With hybrid DFT (HSE06), we obtain for a (010)-oriented surface of InIr in C2/m, No. 12 (6.7 Å film) a calculated band gap of 0.00 eV.

With hybrid DFT (HSE06), we obtain for a (100)-oriented surface of PbAgSeF in P4/nmm, No. 129 (6.1 Å film) a calculated band gap of 1.17 eV.

With r2SCAN+rVV10, we obtain for a two-dimensional crystal of MoNCl3 in P-1, No. 2 (1 layer) a calculated band gap of 1.99 eV.

Calculations on GeSbTe in Pnna, No. 52 with r2SCAN+D3(BJ) yield a calculated band gap of 0.87 eV.

Calculations on B2 AlY with rSCAN yield a calculated band gap of 0.00 eV.

With vdW-DF3-opt2, we obtain for the (010) surface of Zr2ZnSi in Amm2 (7.6 Å film) a calculated band gap of 0.00 eV.

With HSE12s, we obtain for a (110)-oriented surface of CuRu2NbTa2 in P4mm, No. 99 (8.5 Å film) a calculated band gap of 0.00 eV.

With DFT (r2SCAN), we obtain for a (10-10)-oriented surface of Al4GaFe7 in P-3m1, No. 164 (7.0 Å film) a calculated band gap of 0.00 eV.

Calculations on Cu5Pt2 in C2/c, No. 15 with hybrid DFT (HSE06) yield a calculated band gap of 0.00 eV.

With HISS, we obtain for a (10-11)-oriented surface of Mg2CaP2O8 in P-3, No. 147 (7.7 Å film) a calculated band gap of 7.00 eV.

With DFT (r2SCAN), we obtain for a (010)-oriented surface of NiPdGeSi in Pmc2_1, No. 26 (5.9 Å film) a calculated band gap of 0.00 eV.

Calculations on the (010) surface of CoGa2 in Fddd (6.5 Å film) with AM05 yield a calculated band gap of 0.00 eV.

Calculations on Hg2Zn2Cd2S3Se3 in Cm, No. 8 with v2-sregTM yield a calculated band gap of 0.61 eV.

With HSEsol, we obtain for Ba2Au in I4/mcm a calculated band gap of 0.00 eV.

Calculations on a (010)-oriented surface of Ag3Ni2PtO6 in C2/m, No. 12 (9.0 Å film) with hybrid DFT (HSE06) (remark: doubtful) yield a calculated band gap of 0.41 eV.

With HSEsol, we obtain for Bi3In4SbO8 in R-3m, No. 166 a calculated band gap of 0.00 eV.

Calculations on BiAgCs2Br6 in Fm-3m, No. 225 with HSE06@PBE yield a calculated band gap of 2.16 eV. Experiment gives it a band gap of 1.9 eV (double perovskite).

With DFT (r2SCAN), we obtain for ZnMnHg4Mg2Te8 in I-42m, No. 121 a calculated band gap of 0.66 eV.

With DFT (r2SCAN), we obtain for Cu2USi2 in I4/mmm, No. 139 a calculated band gap of 0.00 eV. Experiment gives it a band gap of 0 eV (a metal, no gap).

With hybrid DFT (HSE06), we obtain for AlCu2Sc3 in P4/mmm, No. 123 a calculated band gap of 0.00 eV.

Calculations on a (101)-oriented surface of Al5Ni2PtCo2 in P4/mmm, No. 123 (5.5 Å film) with hybrid DFT (HSE06) yield a calculated band gap of 0.00 eV.

Calculations on a (100)-oriented surface of InCo2Nb2 in P4/mbm, No. 127 (3.5 Å film) with DFT (LDA) yield a calculated band gap of 0.00 eV.

With DFT (PBEsol), we obtain for a (110)-oriented surface of ZnIr2Sc3 in P4/mmm, No. 123 (9.0 Å film) a calculated band gap of 0.00 eV.

Calculations on Ti2RhC in R-3m with DFT (r2SCAN) yield a calculated band gap of 0.00 eV.

Calculations on a (010)-oriented surface of BiMnSe2Br in Pnma, No. 62 (8.0 Å film) with HSEsol (remark: not the ground state) yield a calculated band gap of 2.18 eV.

Calculations on a (010)-oriented surface of Ga2SSeTe in Cc, No. 9 (10.3 Å film) with hybrid DFT (HSE06) yield a calculated band gap of 1.75 eV.

With hybrid DFT (HSE06), we obtain for MoSnSe4 in Cm, No. 8 a calculated band gap of 0.00 eV.

With DFT (PBEsol), we obtain for the (001) surface of Ru2Ni in Cmcm (8.4 Å film) a calculated band gap of 0.00 eV.

Calculations on a slab model of the (10-11) surface of Al2Ni2Co (about 9 Å thick (on the ordered crystal's own axes), with Si for the outermost Al) with HSE12s yield a calculated band gap of 0.00 eV.

Calculations on In5Nb2 in P4/mbm, No. 127 with DFT (LDA) yield a calculated band gap of 0.00 eV.

Calculations on Na3HCl2 in P-3m1, No. 164 with DFT (r2SCAN) yield a calculated band gap of 4.75 eV.

With hybrid DFT (HSE06), we obtain for Pt6Rh2Ru in C2/m, No. 12 a calculated band gap of 0.00 eV.